First-principles data

According to DFT-PBEsol, RuCoNi2Al4 (Pmmm) has a ΔE$_{f}$ of -0.65 eV/atom.
According to PBE+D2, Ti3V2Ge3 (P63/mcm) (remark: doubtful: it includes the strain energy of another functional's geometry) has a ΔE$_{f}$ of -0.67 eV/atom.
In the lab, WSi2 (hexagonal, P6222) shows a band gap of 0.4 eV (film, from temperature dependence of resistivity, resistivity versus temperature). According to hybrid DFT (HSE06), hexagonal WSi2 (P6222) has a computed VBM–CBM gap of 0.50 eV.
According to DFT (r2SCAN), cubic perovskite FeBaO$_{3}$ (-1% biaxial strain in the (001) plane) has a computed VBM–CBM gap of 0.00 eV.
At the DFT-PBE level, rhombohedral PbSnAu$_{2}$Li$_{4}$ (R3m, rhombohedral) shows a ΔE$_{f}$ of -0.47 eV/atom.
At the r2SCAN+rVV10 level, TaTiSiGe (Pm) shows a computed VBM–CBM gap of 0.00 eV.
According to DFT-PBEsol, orthorhombic VTiNb$_{2}$O$_{8}$ (Pmmm, orthorhombic) (+1.5% biaxial strain in the (001) plane) has a lattice parameter a of 2.996 Å, a unit cell dimension b of 6.739 Å, a lattice parameter c of 6.650 Å, a density ρ of 5.103 g/cc, an average nearest-neighbor distance ⟨d$_{NN}$⟩ of 1.998 Å and a shortest center-to-vertex distance in the Ti coordination polyhedron of 2.013 Å.
According to DFT (r2SCAN), rhombohedral LiSbO$_{3}$ (R$\bar{3}$, rhombohedral) (remark: without LO-TO splitting) has a maximum zone-center phonon frequency (no LO-TO splitting) of 659 cm-1.
According to DFT-PBE, trigonal Al$_{3}$Sb$_{2}$As (P3m1, trigonal) has a volume of 28.0 Å³/atom.
According to DFT-PBEsol, hexagonal ordered Ta$_{0.4}$Nb$_{0.6}$N (P$\bar{6}$m2, hexagonal) has a lattice parameter a of 2.931 Å, a lattice parameter c of 14.32 Å, a density ρ of 11.08 g/cc and an average nearest-neighbor distance ⟨d$_{NN}$⟩ of 2.214 Å.
Experiment gives Co (P63/mmc) an ordered moment of 1.72 μB (for Co, 0 K, neutron diffraction). According to LDA (VWN), hcp Co (P6$_{3}$/mmc, hexagonal) has a D(E) averaged from about 0.2 eV below to about 0.2 eV above E$_{F}$ of 0.884 states/eV per atom, a spin polarization ratio near the Fermi energy of -55.73 % and a largest on-site spin moment of 1.579 μB.
When Hf (P63/mmc) is measured, the volume is 22.35 Å³/atom (diffraction). According to CHGNet 0.3.0 (machine-learned potential), hcp Hf (P6$_{3}$/mmc, hexagonal) has a volume of 22.4 Å³/atom.
At the DFT-PBEsol level, HfZrO4 (Cmmm) (+1% uniaxial strain along [100]) (remark: without LO-TO splitting) shows a maximum zone-center phonon frequency (no LO-TO splitting) of 775 cm-1.
At the DFT-PBEsol level, tetragonal ordered Sn$_{0.25}$Ge$_{0.75}$ (P$\bar{4}$m2, tetragonal) shows a lattice parameter a of 4.170 Å, a lattice parameter c of 5.912 Å, a density ρ of 5.437 g/cc, an average nearest-neighbor distance ⟨d$_{NN}$⟩ of 2.528 Å, a shortest center-to-vertex distance in the Sn coordination polyhedron of 2.616 Å and a largest Sn–ligand distance in the first coordination shell of 2.616 Å.
At the DFT (r2SCAN) level, In6GaP5As2 (I4mm) shows a computed VBM–CBM gap of 0.00 eV.
According to DFT-PBEsol, hexagonal AlInS$_{3}$ (P6$_{3}$/mmc, hexagonal) (-1% uniaxial strain along [11-20]) has a strain-induced change in total energy of 0.422 meV/atom and an axial stress under uniaxial loading (tensile positive) of -0.647 GPa.
According to DFT (LDA), rhombohedral B$_{2}$NP (R3m, rhombohedral) (-1.6% biaxial strain in the (0001) plane) has a volume of 8.3 Å³/atom.
At the PET-MAD-S 1.6 (machine-learned potential) level, rhombohedral InGa$_{4}$P$_{2}$Bi$_{3}$ (R3m, rhombohedral) shows a ΔE$_{f}$ of -0.12 eV/atom.
At the DFT-PBE level, tetragonal Ni$_{3}$PtFe (I4mm, tetragonal) (-2% biaxial strain in the (001) plane) shows a lattice parameter a of 2.567 Å, a lattice parameter c of 18.19 Å, a density ρ of 11.83 g/cc, an average nearest-neighbor distance ⟨d$_{NN}$⟩ of 2.521 Å, a shortest center-to-vertex distance in the Fe coordination polyhedron of 2.511 Å and a largest Fe–ligand distance in the first coordination shell of 2.567 Å.
At the PBE+D3(BJ) level, LuAgSeTe (R3m) shows an effective mass of electrons of 0.27 m₀.
At the DFT-PBEsol level, trigonal Nb$_{2}$BiSbS$_{4}$ (P$\bar{3}$m1, trigonal) shows a D(E) averaged from about 0.2 eV below to about 0.2 eV above E$_{F}$ of 0.242 states/eV per atom.
When NaS (P-62m) is measured, a = 7.629, c = 5.394 Å (X-ray rotation and powder photographs) and the density is 2.01 g/cm³ (α, Na2O2 type). At the DFT-PBEsol level, α-NaS shows a lattice parameter a of 7.589 Å, a lattice parameter c of 5.268 Å, a density ρ of 2.087 g/cc, an average nearest-neighbor distance ⟨d$_{NN}$⟩ of 2.501 Å, a shortest center-to-vertex distance in the Na coordination polyhedron of 2.829 Å and a largest Na–ligand distance in the first coordination shell of 2.906 Å.
As measured, GaP (P63mc) has a band gap of 2.19 eV (nanostructure, film, 10 K, photoluminescence excitation). At the GW (G₀W₀@PBE) level, wurtzite GaP (P63mc) shows a computed VBM–CBM gap of 2.04 eV.
According to RPBE, tetragonal SnTiPbBaO$_{6}$ (P4$_{2}$/mmc, tetragonal) (-0.8% uniaxial strain along [001]) (remark: doubtful) has an effective mass of electrons of 0.58 m₀.
According to RPBE, tetragonal Ni$_{2}$SrAs$_{2}$ (I4/mmm, tetragonal) (remark: without LO-TO splitting) has a maximum zone-center phonon frequency (no LO-TO splitting) of 220 cm-1.
At the DFT (LDA) level, CdZnTe2 (P-4m2) shows a volume of 30.3 Å³/atom.
At the PET-OMat-S (machine-learned potential) level, GeSiN2O (Cm) shows a volume of 13.1 Å³/atom.
Measurements on Bi2O3 (P21/c) find a band gap of 2.8 eV (α, monoclinic). At the hybrid DFT (HSE06) level, alpha-Bi$_{2}$O$_{3}$ shows a computed VBM–CBM gap of 3.30 eV.
According to DFT-PBEsol, trigonal ordered Ga$_{0.5}$Al$_{0.5}$As$_{0.5}$Sb$_{0.5}$ (P3m1, trigonal) (remark: doubtful) has a C$_{44}$ of 26.23 GPa, a Poisson's ratio (Voigt–Reuss–Hill average) of 0.287, a theoretical Vickers hardness (H$_{v}$, empirical model) of 4.454 GPa, a polycrystalline P-wave velocity of 4.589 km s⁻¹, a v$_{t}$ (polycrystal) of 2.508 km s⁻¹ and an elastic Debye temperature θ$_{D}$ of 281.2 K.
According to revPBE, a sheet of BiSb3Se6 (+0.75% biaxial strain in its plane) has a computed direct gap E$_{g}$,dir of 0.923 eV.
According to DFT-PBEsol, tetragonal AlScLa$_{2}$O$_{6}$ (P4/mmm, tetragonal) has a volume of 11.9 Å³/atom.
In experiments on In0.75Ga0.25P (P63mc), the band gap is 1.6 eV (nanostructure, 10 K, photoluminescence assigned to band-to-band emission). At the DFT (LDA) level, monoclinic ordered In$_{0.75}$Ga$_{0.25}$P (Cm, monoclinic) (+0.75% biaxial strain in the (001) plane) shows a computed direct gap E$_{g}$,dir of 0.210 eV.